First-principles data

formula	symmetry	case	theory	remark	result	measured
InGa5ScSb7	R3m	-	PET-MAD-S 1.6 (machine-learned potential)	-	average volume per atom 30.8 Å³ per atom	-
ZrAuAl	F-43m	-	GW (G0W0@r2SCAN)	-	calculated lowest direct band-gap energy E_dir 0.966 eV	-
chalcopyrite GaAgSe2	I-42d, tetragonal	-	HSE06	-	calculated Eg 1.42 eV	band gap 1.7 eV (optical absorption edge)
MnP-type PdSi	Pnma, orthorhombic	biaxial ε∥ = -1%, (001) plane	r²SCAN	without LO-TO splitting	highest phonon wavenumber at q = 0 (without LO–TO splitting) 384 1/cm	-
InGa3Sb3As	Pmm2	+0.75% uniaxial strain along [100]	PBEsol	without LO-TO splitting	highest phonon wavenumber at q = 0 (without LO–TO splitting) 233 1/cm	-
IrCoLaGe2	I-4m2, tetragonal	-	PBEsol	-	elastic stiffness c33 184.0 GPa; elastic stiffness c44 90.09 GPa; Voigt-Reuss-Hill Poisson ratio ν_VRH 0.265; longitudinal wave speed cL in a polycrystal 4.821 km/s; polycrystalline transverse sound velocity 2.726 km/s; elastic-constant Debye temperature TD 347.6 K	-
Sn2BaTl2Te4	C2/m, monoclinic	uniaxial strain ∥ [010]: +1.5%	r2SCAN+rVV10	-	calculated lowest direct band-gap energy E_dir 0.928 eV	-
InAlB2Sb2P2	Pmm2	-	r2SCAN+SOC	doubtful: the cell and its end members may not have kept one structure	ΔH_mix relative to InAlB2P4 (Pmm2) and InAlB2Sb4 (Pmm2) 59.79 meV per atom	-
Mg6NbV2Pb3	C2/m	-	r2SCAN+rVV10	-	average volume per atom 20.4 Å³ per atom	-
Al2MgSe2S2	P2, monoclinic	-	PBEsol	-	hole effective mass (harmonic mean over directions) 1.090 m0; arithmetic mean of the Voigt and Reuss shear moduli 20.56 GPa; modulus of elasticity (Hill average) 53.48 GPa; highest zone-center phonon frequency of the computed cell 457.3 1/cm; ΔH_mix relative to MgAl2Se4 (P-42m) and MgAl2S4 (P-42m) 2.318 meV per atom; Voigt-Reuss-Hill Poisson ratio ν_VRH 0.301	-
GaInSTe	P-3m1, trigonal	-	LDA	-	compression modulus 31 GPa	-
Ca2NI	P63/mmc, hexagonal	P = 1.5 GPa	SevenNet-0 (machine-learned potential)	-	average volume per atom 22.7 Å³ per atom	-